Computed values

With DFT (PBEsol), we obtain for cobalt nickel boride (CoNi2B) (space group No. 63) an a of 2.729 Å, a b lattice parameter of 8.078 Å, a c of 6.582 Å, a mass density of 8.567 g cm⁻³, a ⟨dNN⟩ of 2.017 Å and a shortest interatomic distance of 2.014 Å. Calculations on an indium dopant on a tellurium site (next to 3 As) in Ge2As2Te5 (space group No. 164) (1-in-20 replacement) with r2SCAN+rVV10 yield an a of 4.115 Å, a c of 16.69 Å, an avg. dopant–NN distance (3 neighbors) of 2.786 Å and a ΔV/V (per-atom volumes) of -1.219 %. Calculations on a rhenium dopant on a tantalum site in tantalum diboride (space group No. 164) (1-in-18 replacement) with DFT (r2SCAN) yield an a of 3.082 Å, a c of 3.317 Å, an avg. dopant–NN distance (12 neighbors) of 2.425 Å and a ΔV/V (per-atom volumes) of -0.258 %. With DFT (r2SCAN), we obtain for cubic antiperovskite Ca3GeO an a of 4.715 Å, a mass density of 3.308 g cm⁻³, a ⟨dNN⟩ of 2.553 Å and an average distance from Ge to its 12 nearest neighbors of 3.334 Å. Experiment gives Ca3GeO (Pm-3m) a = 4.728 Å (diffraction). Calculations on a rhenium dopant on a molybdenum site in vanadium molybdenum carbide (VMoC) (space group No. 156) (dopant: Re, 16.7%) with DFT (r2SCAN) yield an a of 2.967 Å, a c of 4.542 Å, an avg. dopant–NN distance (3 neighbors) of 2.090 Å and a ΔV/V (per-atom volumes) of -0.666 %. Calculations on an antimony dopant on a nitrogen site in In4NP2As (space group No. 25) (1-in-4 replacement) with DFT (r2SCAN) yield an a of 4.110 Å, a b lattice parameter of 8.252 Å, a c of 5.792 Å, an avg. dopant–NN distance (4 neighbors) of 2.772 Å and a ΔV/V (per-atom volumes) of 5.032 %. Calculations on the Co-Cu-Al compound Co3CuAl4 (space group No. 123) with DFT (r2SCAN) yield an a of 2.823 Å, a c of 11.70 Å, a mass density of 6.205 g cm⁻³, a ⟨dNN⟩ of 2.458 Å and a shortest interatomic distance of 2.441 Å. Calculations on MgH2OCl2 (space group No. 62) with DFT (r2SCAN) yield an a of 8.849 Å, a b lattice parameter of 3.628 Å and a c of 11.32 Å. In experiments on it, a = 8.899, b = 3.634, c = 11.398 Å (powder, on the paper's own axes). Calculations on a germanium dopant on an antimony site (next to 1 Al, 1 Ga and 2 In) in indium gallium aluminum antimonide (InGaAlSb3) (space group No. 8) (1-in-18 replacement) with DFT (r2SCAN) yield an a of 14.67 Å, a b lattice parameter of 4.411 Å, a c of 6.284 Å, an avg. dopant–NN distance (4 neighbors) of 2.546 Å and a ΔV/V (per-atom volumes) of -1.221 %. With hybrid DFT (HSE06), we obtain for Sr3Ga3Si2SbO14 (space group No. 150) an a of 8.305 Å and a c of 5.087 Å. Calculations on a molybdenum dopant on a vanadium site in vanadium aluminum selenide (V4AlSe8) (space group No. 216) (1-in-8 replacement) with DFT (r2SCAN) (remark: doubtful: the cells may be in different spin or electronic states, so their differences needn't come from the stated change) yield an a of 10.29 Å and a ΔV/V (per-atom volumes) of 2.438 %. With DFT (r2SCAN), we obtain for rubidium sodium magnesium fluoride (Rb2NaMgF6) (space group No. 139) an a of 5.966 Å and a c of 8.431 Å. With DFT (PBEsol), we obtain for a tin dopant on an aluminum site (site 3 of 5) in indium aluminum antimonide (InAl5Sb6) (space group No. 6) (1-in-10 replacement) an a of 7.702 Å, a b lattice parameter of 4.440 Å, a c of 10.83 Å, an avg. dopant–NN distance (4 neighbors) of 2.867 Å and a ΔV/V (per-atom volumes) of 2.373 %. Calculations on 1T-titanium(IV) selenide (space group No. 164) with r2SCAN+rVV10 yield an a of 3.541 Å and a c of 6.086 Å. When it is measured, a = 3.53 Å (hexagonal). Calculations on the Pd-Au compound Pd2Au (space group No. 15) with DFT (r2SCAN) yield an a of 8.368 Å, a b lattice parameter of 4.880 Å, a c of 5.462 Å, a mass density of 14.27 g cm⁻³, a ⟨dNN⟩ of 2.778 Å and a conventional unit-cell parameter β of 121.2 degrees. Calculations on a manganese dopant on a rhodium site in strontium scandium rhodium oxide (Sr3ScRhO6) (space group No. 167) (1-in-4 replacement) with DFT (r2SCAN) yield an a of 9.697 Å, a c of 11.02 Å, an avg. dopant–NN distance (6 neighbors) of 2.030 Å and a ΔV/V (per-atom volumes) of 0.097 %.